## As$_3$Ga$_8$P$_4$Sb (space group P3m1, trigonal)
r2SCAN meta-GGA results
volume: 22 Å³/atom

## ZnTa2O6 (space group C2), +2.4% biaxial strain in the (001) plane
r2SCAN meta-GGA results
volume: 13 Å³/atom
expt.: unstrained ZnTa2O6 (Pbcn): volume 11.32 Å³/atom (diffraction)

## BaLaO$_6$Ti$_2$ (space group P4/mmm, tetragonal), external pressure of 20 GPa
DFT (PBEsol) results
volume: 11 Å³/atom

## ordered In$_{0.75}$Ga$_{0.25}$As (space group Amm2, orthorhombic)
r2SCAN50 results
volume: 27 Å³/atom

## tetragonal YNbO4 (space group I41/a), at 6 GPa
MACE-MPA-0 (machine-learned potential) results
volume: 12 Å³/atom
expt.: YNbO4 (C2/c) at ambient pressure: volume 12.36 Å³/atom (diffraction)

## Ge$_2$MoSi$_4$Ti$_2$ (space group C222, orthorhombic), under biaxial strain of -1.5% in the (100) plane
PET-OMAD-S (machine-learned potential) results
volume: 14 Å³/atom

## Ni$_3$Sn (space group P6$_3$/mmc, hexagonal), [0001] axis strained uniaxially by -1%
r2SCAN meta-GGA results
volume: 13 Å³/atom
expt.: unstrained Ni3Sn (P63/mmc): volume 12.89 Å³/atom (diffraction)

## wurtzite BeO (space group P6$_3$mc, hexagonal)
PET-OMat-S (machine-learned potential) results
volume: 7 Å³/atom
expt.: volume 6.90 Å³/atom (diffraction)

## Ir$_3$Ti$_5$ (space group Im$\bar{3}$m, cubic)
HSE12s results
volume: 15 Å³/atom

## Cr2ZrTiN4 (space group C2/m), spins parallel
DFT (PBEsol) results
volume: 9 Å³/atom

## BaGePt (space group P2$_1$3, cubic), under biaxial strain of -3% in the (001) plane
PET-OMat-S (machine-learned potential) results
volume: 27 Å³/atom
expt.: unstrained BaGePt (P213): volume 25.59 Å³/atom (diffraction)

## Hf$_3$S$_5$Te$_3$Zr (space group P3m1, trigonal), under biaxial strain of +0.8% in the (0001) plane
r2SCAN+D3(BJ) results
volume: 26 Å³/atom

## LiCu4In (space group F-43m)
PET-OMat-S (machine-learned potential) results
volume: 14 Å³/atom

## Pd$_5$ReSi (space group P4/mmm, tetragonal)
r2SCAN meta-GGA results
volume: 15 Å³/atom

## Co$_4$Ni$_5$Pt (space group Amm2, orthorhombic)
r2SCAN meta-GGA results
volume: 11 Å³/atom

## Au$_2$B$_2$Sr (space group Fddd, orthorhombic)
r2SCAN meta-GGA results
volume: 17 Å³/atom

## Au$_2$Mg (space group P6$_3$/mmc, hexagonal)
SevenNet-l3i5 (machine-learned potential) results
volume: 18 Å³/atom

## SnTiF6 (space group Fm-3m)
rSCAN results
volume: 19 Å³/atom

## F$_6$NaNiTl$_2$ (space group I4/mmm, tetragonal)
SevenNet-0 (machine-learned potential) results
remark: doubtful
volume: 15 Å³/atom

## CuGa$_4$La$_2$Pd$_3$ (space group P$\bar{4}$m2, tetragonal)
PET-OMAD-S (machine-learned potential) results
remark: doubtful: it relaxed to a cell whose proportions differ from the given one's by over 8%
volume: 19 Å³/atom

## F (space group I4/m, tetragonal)
r2SCAN+D3(BJ) results
volume: 14 Å³/atom

## NbSbVZr (space group I4/mmm, tetragonal)
SOGGA results
volume: 18 Å³/atom

## Cl$_6$Mg$_2$Mn (space group C2/m, monoclinic), AFM stacking of FM (110) layers
rev-vdW-DF2 results
volume: 22 Å³/atom

## Co$_3$Fe$_3$Ni (space group I4mm, tetragonal), under biaxial strain of -1.2% in the (110) plane
r2SCAN meta-GGA results
volume: 11 Å³/atom

## AgLaMgSn$_2$ (space group I$\bar{4}$m2, tetragonal)
r2SCAN meta-GGA results
volume: 26 Å³/atom

## C$_2$Ge$_3$Pb (space group P3m1, trigonal), under biaxial strain of -0.75% in the (11$\bar{2}$0) plane
DFT (PBEsol) results
volume: 18 Å³/atom

## Ge$_2$Ni$_2$Ru$_5$Si$_2$ (space group P3m1, trigonal)
DFT (PBEsol) results
volume: 13 Å³/atom

## NiPdPt$_2$Sc$_4$ (space group R$\bar{3}$m, rhombohedral), external pressure of 8 GPa
r2SCAN meta-GGA results
volume: 16 Å³/atom

## TeZn (space group P6$_3$/mmc, hexagonal), external pressure of 6 GPa
TM results
volume: 25 Å³/atom
expt.: TeZn (F-43m) at ambient pressure: volume 28.08 Å³/atom (diffraction)

## Al$_4$Co$_2$Cu (space group I4/mmm, tetragonal)
r2SCAN meta-GGA results
volume: 13 Å³/atom

## FeNb$_2$Ta$_3$ (space group Cmmm, orthorhombic), AFM stacking of FM (010) layers
r2SCAN meta-GGA results
volume: 17 Å³/atom

## B$_3$C$_5$U$_4$ (space group Pmm2, orthorhombic)
PET-MAD-S 1.6 (machine-learned potential) results
volume: 11 Å³/atom